KInSe (space group Cmcm) / DFT (r2SCAN) (remark: doubtful) / V/N 29.1 Å³/atom
Co4Rh (space group I4/m) / GAM / V/N 11.9 Å³/atom
wakefieldite (yttrium vanadate) / DFT-PBEsol / V/N 13.1 Å³/atom [observed: volume = 13.28 Å³/atom (diffraction)]
SiC (carborundum) (space group Cmmm), at 9 GPa / PBEsol+D3(BJ) / V/N 13.2 Å³/atom [observed: SiC (R3m) at ambient pressure: volume = 10.36 Å³/atom (diffraction)]
Mg2HfZrRh4 (space group P4/mmm) / DFT (r2SCAN) / V/N 16.0 Å³/atom
VCu$_{2}$Al (space group Fm$\bar{3}$m) / DFT-PBEsol / V/N 12.7 Å³/atom
TiRu$_{2}$ (space group Fd$\bar{3}$m) / AM05 / V/N 14.8 Å³/atom
BiSbO$_{3}$ (space group Pna2$_{1}$) / MACE-MPA-0 (machine-learned potential) / V/N 19.7 Å³/atom
Bi$_{2}$O$_{2}$Se (bismuth oxyselenide) (space group I4/mmm), at 2.5 GPa / DFT (LDA) / V/N 17.2 Å³/atom [observed: Bi2O2Se (I4/mmm) at ambient pressure: volume = 18.49 Å³/atom (diffraction)]
Cu$_{7}$Te (space group Fm$\bar{3}$m) / optB88-vdW / V/N 13.8 Å³/atom
W5Mo4 (space group I4/mmm), -1% biaxial strain in the (100) plane / EAM (force field) / V/N 15.6 Å³/atom
SrNi$_{2}$Si$_{2}$ (space group I4/mmm) / hybrid DFT (HSE06) / V/N 16.9 Å³/atom